Simulation summary

1. Sr2BaGa in P4mm, tetragonal: HSE electronic density of states near the Fermi level (within about 0.2 eV) 0.578 states/eV per atom, average Fermi velocity 3.631 10⁵ m/s, Hill shear modulus 11.24 GPa, Hill Young's modulus EH 27.27 GPa, c11 34.33 GPa, c12 5.96 GPa
2. TiZrGeSe6 in R3: r²SCAN+rVV10 ΔEf -1.0 eV/atom
3. WCu4 in I4/mmm, tetragonal: r²SCAN average volume per atom 12 Å³ per atom
4. γ-TiCu, shear strain of +1.5% between the [100] and [001] directions: HSE (remark: without LO-TO splitting) highest phonon wavenumber at q = 0 (without LO–TO splitting) 321 cm^-1
5. chalcopyrite ZnGeAs2, biaxially strained by +2.4% in the (001) plane: Hartree-Fock calculated minimum direct energy gap 6.198 eV; vs experimental value: unstrained ZnGeAs2 (I-42d): band gap = 1.16 eV (thermal gap, extrapolated to 0 K, conductivity)
6. MgHg2Se3 in Cmc21, orthorhombic: r²SCAN softest optical mode frequency at q = 0 (negative if unstable) 21.29 cm^-1, direction-averaged lattice contribution to the thermal conductivity at 300 K 0.551 W/(m·K), isotopically pure lattice thermal conductivity κ_pure at 300 K, averaged over x, y and z 0.553 W/(m·K)
7. BaWS4 in I41/a: HSE calculated minimum direct energy gap 2.431 eV
8. MgSnZn2O4 in Pmm2, orthorhombic: rVV10 a-axis length 3.438 angstrom, lattice parameter b 7.206 angstrom, cell parameter along the c axis 4.635 angstrom, volumetric mass density 4.885 g cm⁻³, mean nearest-neighbour distance 2.028 angstrom
9. Ti2Ni2InSb in I-42d: vdW-DF3-opt2 average volume per atom 17 Å³ per atom
10. Ba3Sb2O8 in R-3m, rhombohedral: HSE average volume per atom 18 Å³ per atom
11. NaIrS2 in P-3m1, trigonal: PET-OMAD-S (machine-learned potential) compression modulus 74 GPa
12. moncheite (PtTe2), uniaxial [11-20] strain of +1%, laterally clamped: HSE12+SOC electronic density of states near the Fermi level (within about 0.2 eV) 0.295 states/eV per atom, average Fermi velocity 4.864 10⁵ m/s, total energy per atom referenced to zero strain 1.216 meV per atom, uniaxial stress σ (positive in tension) 1.542 GPa
13. CsLi2SbBr6 in R-3, rhombohedral: PET-MAD-S 1.6 (machine-learned potential) compression modulus 13 GPa
14. Ti2VZn in Cmmm, orthorhombic: r²SCAN electronic density of states near the Fermi level (within about 0.4 eV) 1.313 states/eV per atom
15. Ca3MgTe4 in Pm-3m, cubic: vdW-DF3-opt2 highest zone-center phonon frequency of the computed cell 185.6 cm^-1, mixing energy relative to CaTe and MgTe in the Fm-3m structure 30.40 meV per atom
16. ZrRuZn in P-62m, hexagonal: optB86b-vdW average volume per atom 17 Å³ per atom
17. Cr2Mn3Al in P4/mmm, tetragonal, pressurized to 5 GPa: GGA-PBEsol calculated energy gap 0.0 eV
18. KCoTe2 in R3m: DFT-LDA (remark: without LO-TO splitting) highest phonon wavenumber at q = 0 (without LO–TO splitting) 237 cm^-1
19. Sr2NiI6 in C2/m, monoclinic: HSE (remark: doubtful: it includes the strain energy of another functional's geometry) ΔEf -1.5 eV/atom
20. h-BN in P63/mmc, started as P63/mmc: G0W0+BSE binding energy Eb of the lowest-energy direct exciton 0.920 eV, lowest bright exciton energy 5.246 eV, n_BSE(589 nm) 2.128; vs experimental value: exciton binding energy = 150 meV (hexagonal, approximate), refractive index = 1.952 (3-coordinated, at 589 nm, mean over crystal directions)
21. HfSn4S6Se4 in P3m1, trigonal: r²SCAN+D3(BJ)-ATM ΔEf -0.7 eV/atom
22. La2PtRhP2 in P-6m2, hexagonal: rMS-RPBEl ΔEf -1.3 eV/atom
23. NaMoIn2F6 in Fm-3m, cubic: optB86b-vdW max. atomic spin moment ms 2.577 Bohr magnetons
24. ordered BaCaSi0.5Ge0.5Se4 in Pm, monoclinic: DFT-LDA calculated energy gap 1.5 eV
25. Au3Zn in P4/mmm: r²SCAN+SOC average volume per atom 16 Å³ per atom; vs experimental value: Au3Zn (Cmce): volume = 16.26 Å³/atom (diffraction)
26. Al2GaB2P5 in Cm, monoclinic, under uniaxial strain of +4.5% in the [010] direction: PBEsol+D3 calculated energy gap 0.6 eV
27. Rb2NbF4 in I4/mmm, tetragonal: r²SCAN calculated energy gap 0.0 eV
28. Hf2AlSi2 in Immm, -1.6% biaxial strain in the (010) plane: vdW-DF3-opt2 calculated energy gap 0.0 eV
29. chalcopyrite CuBS2, biaxially strained by +1.5% in the (100) plane: GGA-PBEsol (remark: without LO-TO splitting) highest phonon wavenumber at q = 0 (without LO–TO splitting) 645 cm^-1
30. Cs2LiRhF6 in P-3m1, trigonal: TM average volume per atom 17 Å³ per atom
31. CoNiAg4 in P4/mmm, tetragonal: EAM (force field) Hill shear modulus 42.74 GPa, Hill Young's modulus EH 114.7 GPa, c11 190.7 GPa, c12 67.68 GPa, c13 105.9 GPa, c33 149.6 GPa
32. ScTiP2 in R-3m, rhombohedral, pressurized to 15 GPa: HSE average volume per atom 15 Å³ per atom